Computed values

PET-OMat-S (machine-learned potential) gives Ir2PtNiSi4 [Amm2] (remark: without LO-TO splitting) a highest zone-center phonon of 415 cm-1.

PET-OMat-S (machine-learned potential) predicts that In3PAs2 [P3m1] (+2% uniaxial strain along [0001], other dimensions held) (remark: without LO-TO splitting) has a highest zone-center phonon of 280 cm-1.

MACE-MPA-0 (machine-learned potential) gives the zirconium vanadium nitride ZrVN<sub>2</sub> [P4/mmm] (remark: without LO-TO splitting) a highest zone-center phonon of 481 cm-1.

MACE-MPA-0 (machine-learned potential) predicts that the mercury copper tantalum oxide HgCuTa<sub>2</sub>O<sub>6</sub> [R32] (remark: without LO-TO splitting) has a highest zone-center phonon of 811 cm-1.

LCBOP (force field) predicts that diamond (carbon) (uniaxial [001] strain of -3%) (remark: without LO-TO splitting) has a highest zone-center phonon of 1261 cm-1. When unstrained C (diamond, Fd-3m) is measured, the highest zone-centre phonon is 1332 cm⁻¹ (single crystal, Raman).

LDA predicts that InF<sub>3</sub> (indium fluoride) [Pm-3m] (lattice parameters set to ScF<sub>3</sub> values) (remark: doubtful; without LO-TO splitting) has a highest zone-center phonon of 723 cm-1.

revPBE+D3(BJ) gives Al<sub>3</sub>P<sub>2</sub>As [P3m1] (remark: without LO-TO splitting) a highest zone-center phonon of 462 cm-1.

MACE-MPA-0 (machine-learned potential) gives HfVO4 [Pmn21] (remark: without LO-TO splitting) a highest zone-center phonon of 736 cm-1.

PBE gives hcp yttrium [P6<sub>3</sub>/mmc] (remark: without LO-TO splitting) a highest zone-center phonon of 152 cm-1.

LDA predicts that the Hg-Al compound HgAl<sub>3</sub> [P-6m2] (remark: without LO-TO splitting) has a highest zone-center phonon of 314 cm-1.

PBEsol predicts that B2 CuY (remark: without LO-TO splitting) has a highest zone-center phonon of 147 cm-1.

PBEsol predicts that orthorhombic MgSiN2 [Pna21] (remark: without LO-TO splitting) has a highest zone-center phonon of 947 cm-1. In the lab, it shows a highest zone-centre phonon of 1026 cm⁻¹ (wurtzite-derived orthorhombic, powder, Raman).

r2SCAN predicts that diamond-cubic germanium (remark: without LO-TO splitting) has a highest zone-center phonon of 295 cm-1. In experiments on it, the highest zone-centre phonon is 301 cm⁻¹ (Raman spectroscopy).

MACE-MPA-0 (machine-learned potential) gives rutile tin dioxide (+3% biaxial (001) strain at constant perpendicular cell length) (remark: without LO-TO splitting) a highest zone-center phonon of 642 cm-1. When unstrained SnO2 (P42/mnm) is measured, the highest zone-centre phonon is 781 cm⁻¹ (Raman).

PET-MAD-S 1.6 (machine-learned potential) gives the gallium aluminum phosphide Ga<sub>2</sub>AlP<sub>3</sub> [I-4m2] (remark: without LO-TO splitting) a highest zone-center phonon of 442 cm-1.

PBE predicts that ZnGeN<sub>2</sub> (zinc germanium nitride) [R3m] (sheared by +1.5% between the [11-20] and [1-100] axes) (remark: without LO-TO splitting) has a highest zone-center phonon of 742 cm-1. In experiments on unstrained ZnGeN2 (Pna21), the highest zone-centre phonon is 785.9 cm⁻¹ (single crystal, polarized micro-Raman).